Simulation summary

Q: What does PBE+D3 give for a two-dimensional structure of ordered InSe0.5S0.5 (space group R3m) (2 layers) (remark: doubtful)?
A: The E_vac − E_VBM is 6.05 eV.

Task: estimate the DFT (PBEsol) result for the (11-20) surface of MgZnTe2 (space group R3m) (6.6 Å film).
Answer: E_vac − E_VBM 5.45 eV

Q: What does vdW-DF-cx give for a two-dimensional structure of orthorhombic germanium monosulfide (4 layers)?
A: The E_vac − E_VBM is 4.98 eV.
In the lab, GeS (orthorhombic layered, Pnma) shows an ionisation energy of 5.74 eV (XPS).

Q: What does HSE06@PBE give for the (0 1 0) surface plane of Cs2HfS3 (space group P21/m) (7.7 Å film)?
A: The E_vac − E_VBM is 4.99 eV.

Task: estimate the AM05 result for the (0 1 0) surface plane of Ge2NPO (space group Cc) (9.3 Å film).
Answer: E_vac − E_VBM 5.52 eV

Task: estimate the DFT (PBEsol) result for the (11-20) surface plane of PbSnSTe (space group R3m) (4.3 Å film).
Answer: E_vac − E_VBM 4.69 eV

Task: estimate the DFT (PBE) result for a two-dimensional structure of ordered Sn0.5Ge0.5O2.
Answer: E_vac − E_VBM 8.35 eV

Task: estimate the r2SCAN meta-GGA result for the (11-20) surface plane of BaAgBi (space group P63/mmc) (9.8 Å film).
Answer: E_vac − E_VBM 3.62 eV

Q: What does HSEsol give for a two-dimensional structure of ordered Hf0.5Zr0.5Se2 (space group C2/m) (1 layer)?
A: The E_vac − E_VBM is 6.04 eV.

Q: What does DFT (PBE) give for the (11-20) surface plane of MgZnSSe (space group P3m1) (10.1 Å film)?
A: The E_vac − E_VBM is 6.05 eV.

Task: estimate the DFT (PBE) result for the (11-20) surface plane of ordered Ga0.5Al0.5P (space group R3m) (9.6 Å film).
Answer: E_vac − E_VBM 5.64 eV

Q: What does DFT (PBE) give for the (110) surface of LiZnN (space group F-43m) (10.4 Å film)?
A: The E_vac − E_VBM is 3.74 eV.

Task: estimate the DFT (PBEsol) result for a two-dimensional structure of SnGeSb4Se8.
Answer: E_vac − E_VBM 5.14 eV

Q: What does DFT (PBE) give for the (11-20) surface plane of ordered Si0.5Ge0.25Sn0.25 (space group P3m1) (8.1 Å film, hydrogen-capped)?
A: The E_vac − E_VBM is 4.70 eV.

Q: What does DFT-LDA give for the (0001) surface of β-Ge3N4 (space group P63/m) (7.8 Å film)?
A: The E_vac − E_VBM is 6.16 eV.

Task: estimate the DFT (PBEsol) result for the (1 1 0) surface plane of Ca2Ti2MnO8 (space group C2/m) (15.6 Å film).
Answer: E_vac − E_VBM 5.38 eV

Task: estimate the rev-vdW-DF2 result for a two-dimensional structure of ordered W0.5Mo0.5O3 (space group Pmc21) (1 layer) (remark: doubtful).
Answer: E_vac − E_VBM 9.00 eV

Task: estimate the DFT (PBE) result for the (1 0 0) surface plane of Al3P2As (space group I-4m2) (9.9 Å film).
Answer: E_vac − E_VBM 5.52 eV

Q: What does PBE0@PBE give for a two-dimensional structure of HfS3 (hafnium trisulfide) (space group P21/m) (2 layers)?
A: The E_vac − E_VBM is 6.82 eV.

Q: What does DFT (PBE) give for the (1 0 0) surface plane of KLaHf2O6 (space group Imm2) (8.8 Å film) (remark: doubtful: the cells may differ in a second way, such as a distortion that only some of them made, so their differences needn't come from the stated change)?
A: The E_vac − E_VBM is 6.10 eV.

Task: estimate the DFT (PBE) result for a two-dimensional structure of CdCl2-type cobalt chloride (2 layers).
Answer: E_vac − E_VBM 6.15 eV

Q: What does DFT (PBEsol) give for the (0 0 1) surface plane of monoclinic hafnium oxide (10.3 Å film)?
A: The E_vac − E_VBM is 7.12 eV.

Task: estimate the HSE06 hybrid DFT result for the (100) surface of BiCuSeO (space group P4/nmm) (3.9 Å film).
Answer: E_vac − E_VBM 4.20 eV

Task: estimate the RPBE result for the (10-10) surface plane of h-magnesium oxide (12.1 Å film).
Answer: E_vac − E_VBM 5.06 eV
In the lab, MgO (Fm-3m) shows an ionisation energy of 6.7 eV (MIES).

Task: estimate the r2SCAN meta-GGA result for the (001) surface of α-cristobalite GeO2 (space group P41212) (9.1 Å film).
Answer: E_vac − E_VBM 8.48 eV

Q: What does DFT (PBEsol) give for the (0 1 0) surface plane of ScGaAlN3 (space group Imm2) (4.3 Å film)?
A: The E_vac − E_VBM is 4.47 eV.

Task: estimate the DFT (PBEsol) result for the (1 0 0) surface plane of ordered Ga0.8Al0.2P (space group Imm2) (5.8 Å film).
Answer: E_vac − E_VBM 5.53 eV

Task: estimate the DFT (PBE) result for the (11-20) surface plane of K2CdZnBi2 (space group P-6m2) (9.6 Å film).
Answer: E_vac − E_VBM 3.76 eV

Task: estimate the r²SCAN+D3(BJ) result for a sheet of H4SnN2F2 (space group C2/m) (2 layers).
Answer: E_vac − E_VBM 6.20 eV

Q: What does RPBE give for the (0 1 0) surface plane of InGa2Al2As5 (space group Imm2) (4.0 Å film)?
A: The E_vac − E_VBM is 5.00 eV.

Task: estimate the DFT-LDA result for a two-dimensional structure of Cr2SOBr2 (remark: doubtful).
Answer: E_vac − E_VBM 5.32 eV

Q: What does HSE06 hybrid DFT give for a two-dimensional structure of Ge3H (with Cl for the outermost H)?
A: The E_vac − E_VBM is 6.32 eV.